First-principles data

Formula & Space group & measured & Functional & Remark & Elastic stiffness coefficient c33 [GPa] & Elastic stiffness coefficient c44 [GPa] & Elastic stiffness coefficient c66 [GPa] \\
\hline
Y3Ga5O12 & Ia-3d & C44 95.5 GPa (garnet, single crystal, 300 K) & r²SCAN & - & 285 & 93.0 & 93.0 \\
BaFeSi4O10 & P4/ncc & - & PBE+U & - & 89.4 & 16.1 & 41.8 \\
B1 calcium monoselenide & - & - & BEEF-vdW & - & 97.5 & 27.4 & 27.4 \\
alpha-caesium chloride & - & C44 8.04 GPa (CsCl type, single crystal, 298 K) & BLYP & - & 29.0 & 2.7 & 2.7 \\
dolomite CaMg(CO3)2 & R-3 & C33 113 GPa (dolomite, 298 K), C44 39.8 GPa (dolomite) & r2SCANh & - & 118 & 43.1 & 71.7 \\
potassium lead chloride & P21/c, #14 & - & r2SCAN+D3 & it relaxed far from the starting structure & 41.5 & 13.5 & 17.1 \\
rock-salt rubidium iodide & - & C44 2.79 GPa (cubic, single crystal, 260 K) & HSE06+D3 & - & 35.8 & 2.3 & 2.3 \\
gadolinium orthoaluminate perovskite & - & - & r2SCAN0 & - & 421 & 158 & 170 \\
akermanite dicalcium magnesium disilicate & - & C33 151 GPa (295 K, piezoelectric resonance), C44 30 GPa (295 K, piezoelectric resonance), C66 54 GPa (295 K, piezoelectric resonance) & HSEsol & - & 164 & 26.2 & 64.1 \\
helvine (Be3Mn4Si3O12S) & - & - & PBE+D3 & D3 may have made this false & 159 & 50.6 & 50.6 \\
perovskite sodium magnesium trifluoride & Pnma, #62 & - & BLYP & - & 116 & 37.9 & 40.7 \\
orthorhombic calcium zirconium trioxide & - & - & vdW-DF2 & - & 245 & 77.6 & 85.7 \\
CsCl-type caesium bromide & - & C44 9.99 GPa (single crystal, 4.2 K) & r2SCAN0 & - & 31.3 & 8.3 & 8.3 \\
orthorhombic calcium metagermanate perovskite & - & - & B3LYP & - & 329 & 125 & 143 \\
sursassite (Mn2Al3Si3O11(OH)3) & - & - & vdW-DF3-opt2 & - & 272 & 59.9 & 86.8 \\
L12 trinickel silicide & - & - & r2SCAN+D3 & - & 364 & 160 & 160 \\
LaRu4P12 & Im-3, #204 & - & BEEF-vdW & - & 282 & 102 & 102 \\
smithsonite (zinc(II) carbonate) & R-3c, #167 & - & MS2 & - & 162 & 40.7 & 68.9 \\
ferroelectric lithium metaniobate & - & C33 245 GPa (single crystal, constant field), C44 60 GPa (single crystal, constant field), C66 75 GPa (single crystal, from (c11-c12)/2) & HSE & - & 243 & 55.6 & 72.2 \\
AlB2-type scandium diboride & - & - & SCAN & - & 397 & 191 & 237 \\
CsTi3Bi5 & P6/mmm & - & r2SCAN+rVV10 & - & 27.5 & 12.5 & 25.4 \\
Nb4AlC3 MAX phase & - & - & B3LYP & - & 339 & 160 & 159 \\
A15 trimolybdenum silicide & - & C44 130 GPa (single crystal, nanoindentation) & PBE+D3 & - & 509 & 120 & 120 \\
huntite-type gadolinium ferroborate & - & - & PBE+U & - & 189 & 43.1 & 65.7 \\